Computed values

Formula, Symmetry, Case, lab value, Method, Result
copper titanium oxide (Cu2Ti2O5), "P-1, No. 2", -, -, DFT (r2SCAN), density 3.56 g/cm^3; E_compound − E_competing phases 98 meV per atom; cohesion energy 5.77 eV atom⁻¹
sodium tetrahydridogallate, "I41/a, No. 88", -, -, DFT (r2SCAN), mass loss as H2 in the first decomposition step 2.08 %
Cl1 O3 Sb1 Te1, "R32, No. 155", -, -, derived from diffusion Monte Carlo on cohesion (with LDA's fixed nodes) and from the RPA on formation and cohesion (on r2SCAN's orbitals), RPA underestimation of the cohesive energy 0.07 eV atom⁻¹
magnesium aluminum nitride (Mg3Al3N5), "R3m, No. 160", -, -, GW (G0W0@r2SCAN), calculated E_gap 3.37 eV
Ba6 F36 H1 In6 Li6 N1 O1, "P1, No. 1", -, -, hybrid DFT (HSE06), calculated E_gap 3.47 eV
bismuth indium iridium oxide (Bi3InIr4O14), "R-3m, No. 166", -, -, DFT (r2SCAN), total magnetic moment per atom 0.00 μ_B/atom
MnPdAl, P63/mmc, -, -, DFT (r2SCAN), rigidity modulus 53 GPa; tensile modulus 141 GPa
bismuth cobalt oxide (Bi2CoO5), "P1, No. 1", -, -, r2SCAN+U+rVV10, ΔH_f -1.24 eV atom⁻¹
manganese ruthenium oxide (MnRu2O6), "P42/mnm, No. 136", -, -, hybrid DFT (HSE06), HSE06 mean altermagnetic band splitting 0.031 eV
Co-Ti-In compound Co2TiIn, "P4/mmm, No. 123", (110)-oriented surface, -, DFT (r2SCAN), E_vac − E_F 4.52 eV
Mg-Hf-Al compound MgHfAl, "Cmcm, No. 63", -, -, DFT (r2SCAN), ΔH_f -0.16 eV atom⁻¹
barium nickel oxide (Ba4Ni2O7), "C2/m, No. 12", (100)-oriented surface, -, DFT (r2SCAN), E_vac − E_F 2.51 eV
sodium silver fluoride (NaAgF2), "P63/mmc, No. 194", -, -, hybrid DFT (HSE06), calculated smallest valence-to-conduction band separation at the same k-point 3.84 eV; calculated band gap with SOC 3.37 eV
tristrontium diarsenate, "R-3m, No. 166", -, "formation enthalpy -800.7 kcal/mol, or -2.671 eV/atom (single crystal, 298 K)", the RPA on formation and cohesion (on r2SCAN's orbitals), RPA formation energy -2.61 eV atom⁻¹; cohesive energy E_coh from ACFDT-RPA 4.91 eV atom⁻¹
pseudocubic Si3P4, P-43m, -, -, r2SCAN+rVV10, atomic volume 18.6 Å^3/atom
magnesium metasilicate, "Pnma, No. 62", -, MgSiO3 (Pbca): volume 10.39 Å³/atom (diffraction), DFT (r2SCAN), atomic volume 10.0 Å^3/atom